Calculated properties

intermetallic ScAgPdIn [I-4m2], in the ScIrPdIn lattice by HSE06 (remark: without LO-TO splitting) => ω_max(Γ) 254 cm^-1
ZrGe2S2Se4 [C2] by HSE06 (remark: doubtful: it includes the strain energy of another functional's geometry) => formation enthalpy -0.51 eV atom⁻¹
TiRu3 [Pm-3m] by HISS+SOC (remark: without LO-TO splitting) => ω_max(Γ) 243 cm^-1
K2NiF4-type MgRb2F4 [I4/mmm] by HSE06 => average volume per atom 16.5 Å3/atom
K2RbOCl [P4/mbm] by MACE-MPA-0+D3(BJ) (machine-learned potential) => Hill-averaged shear modulus G_H 12.65 GPa, aggregate Young's modulus Y (VRH) 32.42 GPa, elastic stiffness constant C11 40.68 GPa, elastic stiffness constant C12 17.74 GPa, elastic stiffness constant C13 14.25 GPa, elastic stiffness constant C33 48.97 GPa
rutile-type zirconium oxide by HSE06 => calculated minimum direct band gap 5.277 eV; vs lab value: ZrO2 (monoclinic, P21/c): smallest direct gap = 5.3 eV (electron energy loss spectroscopy)
TiMoS3Se [P3m1] by vdW-DF-cx => formation enthalpy -1.24 eV atom⁻¹
GaNbO4 (gallium niobate) [F-43m] by PBEsol => Hill-averaged shear modulus G_H 16.96 GPa, aggregate Young's modulus Y (VRH) 47.93 GPa, elastic stiffness constant C11 105.6 GPa, elastic stiffness constant C12 84.41 GPa, elastic stiffness constant C44 23.28 GPa